Task: estimate the r2SCAN+D3(BJ) result for Sb4Te4I3Cl (space group Cm, #8).
Answer: mean atomic volume 35.8 Å^3/atom

Task: estimate the PBEsol result for Na2Mg2PSb (space group P4mm).
Answer: mean atomic volume 24.0 Å^3/atom

Task: estimate the r2SCAN result for La3Cd2 (space group I4/mmm, #139).
Answer: mean atomic volume 31.2 Å^3/atom

Q: What does MACE-MPA-0 (machine-learned potential) give for Au3Ag4 (space group Immm, #71) (uniaxial strain ∥ [010]: +1.2%)?
A: The mean atomic volume is 18.0 Å^3/atom.

Task: estimate the PET-MAD-S 1.6 (machine-learned potential) result for BaZnGa2Al (space group I-4m2, #119).
Answer: mean atomic volume 22.2 Å^3/atom

Q: What does HSE06 give for Mn3Zn2Al (space group Cmmm, #65)?
A: The mean atomic volume is 15.5 Å^3/atom.

Task: estimate the PBE0 result for CsHS3 (space group P2_1, #4).
Answer: mean atomic volume 29.5 Å^3/atom

Task: estimate the r2SCAN result for PbGeTeO6 (space group P312, #149).
Answer: mean atomic volume 13.7 Å^3/atom

Task: estimate the HSE06 result for PtCuPS2 (space group Cmc21).
Answer: mean atomic volume 16.5 Å^3/atom

Q: What does PBEsol give for InAl3As4 (space group Pmm2, #25)?
A: The mean atomic volume is 24.0 Å^3/atom.

Task: estimate the PBEsol result for MgCrF6 (space group R-3).
Answer: mean atomic volume 12.7 Å^3/atom
Measurements on it find a volume of 12.29 Å³/atom (diffraction).

Q: What does LDA give for Li2CdGeS2Se2 (space group C2, #5)?
A: The mean atomic volume is 21.5 Å^3/atom.

Task: estimate the PBEsol result for MgZn3S2Se2 (space group R3m) (+1% uniaxial strain along [0001]).
Answer: mean atomic volume 21.7 Å^3/atom

Q: What does LDA give for InNbO4 (space group Cmmm, #65)?
A: The mean atomic volume is 12.0 Å^3/atom.
When InNbO4 (P2/c) is measured, the volume is 11.96 Å³/atom (diffraction).

Q: What does r2SCAN+SOC give for YRh4P3 (space group P4/mmm, #123)?
A: The mean atomic volume is 14.9 Å^3/atom.

Q: What does r2SCAN give for AgCuZn2 (space group I4/mmm, #139)?
A: The mean atomic volume is 14.0 Å^3/atom.

Q: What does HISS give for Li2Ga2S3Se (space group C2, #5)?
A: The mean atomic volume is 20.5 Å^3/atom.

Task: estimate the MACE-MPA-0 (machine-learned potential) result for PbLa2SnO6 (space group R3).
Answer: mean atomic volume 16.7 Å^3/atom

Q: What does r2SCAN give for AlHfTaO6 (space group P4_2nm, #102)?
A: The mean atomic volume is 11.0 Å^3/atom.

Task: estimate the rMS-RPBEl result for TiAg (space group P-6m2, #187) (3/3 SL).
Answer: mean atomic volume 17.4 Å^3/atom
As measured, TiAg (P4/mmm) has a volume of 17.17 Å³/atom (diffraction).

Q: What does r2SCAN+SOC give for YPdAg4 (space group F-43m, #216)?
A: The mean atomic volume is 18.8 Å^3/atom.

Q: What does HSE06 give for TaAlRu4 (space group F-43m, #216)?
A: The mean atomic volume is 14.8 Å^3/atom.

Task: estimate the HISS result for tetragonal FeSi2.
Answer: mean atomic volume 11.8 Å^3/atom
In the lab, it shows a volume of 12.88 Å³/atom (diffraction).

Task: estimate the MACE-MPA-0 (machine-learned potential) result for LaCuAl2Ga (space group I4mm, #107) ((001) biaxial strain, ε = -3%).
Answer: mean atomic volume 18.9 Å^3/atom

Task: estimate the PBEsol result for Li12BiSb3 (space group Pm-3m, #221).
Answer: mean atomic volume 17.4 Å^3/atom

Q: What does r2SCAN+rVV10 give for MgCd4O5 (space group I-4, #82)?
A: The mean atomic volume is 15.1 Å^3/atom.

Task: estimate the PBEsol result for LaIn2BiTe4 (space group P2/m) (+3.6% biaxial strain in the (001) plane).
Answer: mean atomic volume 34.8 Å^3/atom

Q: What does PBEsol+D3 give for AuGaTe2 (space group I-42d)?
A: The mean atomic volume is 29.5 Å^3/atom.

Task: estimate the optB86b-vdW result for PtCoSi (space group P4/nmm, #129).
Answer: mean atomic volume 12.7 Å^3/atom

Q: What does TM give for BaMgPt2Si (space group I-4m2, #119)?
A: The mean atomic volume is 20.6 Å^3/atom.

Task: estimate the PBEsol result for Sn5Pb4Si3 (space group P3m1, #156).
Answer: mean atomic volume 32.6 Å^3/atom

Task: estimate the PET-MAD-S 1.6+D3(BJ) (machine-learned potential) result for CsGeSb (space group P3m1, #156).
Answer: mean atomic volume 35.4 Å^3/atom